Computed values

At the PET-OMat-S (machine-learned potential) level, CSi2 [C2/m] shows a ΔE$_{f}$ of 0.22 eV atom⁻¹.
According to SG4, Pb$_{2}$S$_{3}$Te$_{2}$Zn$_{3}$ [R3m] has a N(E) within ~0.2 eV of E$_{F}$ of 0.163 states/eV per atom.
According to r²SCAN+D3(BJ), Br$_{4}$I$_{2}$MgTh [C2/m] has a harmonic mean of the directional hole effective masses of 1.849 mₑ, a highest zone-center phonon frequency of the computed cell of 284.3 cm^-1 and a MgThI$_{6}$–MgThBr$_{6}$ mixing energy (P$\bar{3}$1m endmembers as reference) of 3.281 meV/atom.
According to SevenNet-l3i5 (machine-learned potential), AgKPdSr [Amm2] has a bulk modulus B of 24 GPa.
At the AM05 level, fct FePt (+3% uniaxial strain parallel to [100]) shows a N(E) within ~0.2 eV of E$_{F}$ of 0.692 states/eV per atom, a mean Fermi speed of 4.770 10⁵ m/s, a spin polarization near the Fermi level of -43.99 %, a maximum spin magnetic moment on a single atom of 2.887 Bohr magnetons and a tension-positive uniaxial stress of 8.040 GPa. Measurements on FePt (P4/mmm) find an ordered moment of 2.8 μB (for Fe, by neutron diffraction, on a bulk sample).
According to DFT (r2SCAN), KNa$_{2}$RbTe$_{4}$Zr [P2] has a calculated energy gap of 2.09 eV.
According to DFT (PBEsol), Ge$_{3}$S$_{2}$Se$_{2}$Sn$_{3}$Te$_{2}$ [Cm] has an arithmetic mean of the Voigt and Reuss shear moduli of 23.75 GPa, an isotropic Young's modulus in the Voigt–Reuss–Hill (VRH) scheme of 59.71 GPa, a highest zone-center phonon frequency of the computed cell of 208.7 cm^-1, a Sn$_{3}$Ge$_{3}$Se$_{4}$Te$_{2}$–Sn$_{3}$Ge$_{3}$S$_{4}$Te$_{2}$ mixing energy (Cm endmembers as reference) of -3.537 meV/atom, a polycrystalline Poisson's ratio ν (Hill average) of 0.257 and a polycrystalline P-wave velocity of 3.516 km s⁻¹.
At the DFT (r2SCAN) level, CsF$_{6}$Os [R$\bar{3}$] (+3% [1$\bar{1}$00] uniaxial strain, lateral dimensions fixed) shows a maximum spin magnetic moment on a single atom of 1.676 Bohr magnetons, an E(ε) − E(0) of 1.288 meV/atom and a tension-positive uniaxial stress of 0.738 GPa.
At the hybrid DFT (HSE06) level, AsLa$_{2}$O$_{2}$SbZn$_{2}$ [P4mm] ((001) in-plane biaxial strain of +2.4%, no out-of-plane cell relaxation) shows a lowest ω$_{opt}$(Γ) (< 0 if imaginary) of 43.56 cm^-1.
At the DFT (r2SCAN) level, W2RuNi [Pmm2] shows a lowest ω$_{opt}$(Γ) (< 0 if imaginary) of 74.58 cm^-1.
According to DFT (r2SCAN), AgSn$_{2}$Te$_{3}$ [Immm] (+3% uniaxial strain parallel to [010]) has a maximum first-shell bond length around silver of 3.171 Å and an average lateral strain of -0.551 %.
At the WC level, V$_{3}$W [P4/mmm] shows a N(E) within ~0.2 eV of E$_{F}$ of 1.391 states/eV per atom and a mean Fermi speed of 3.968 10⁵ m/s.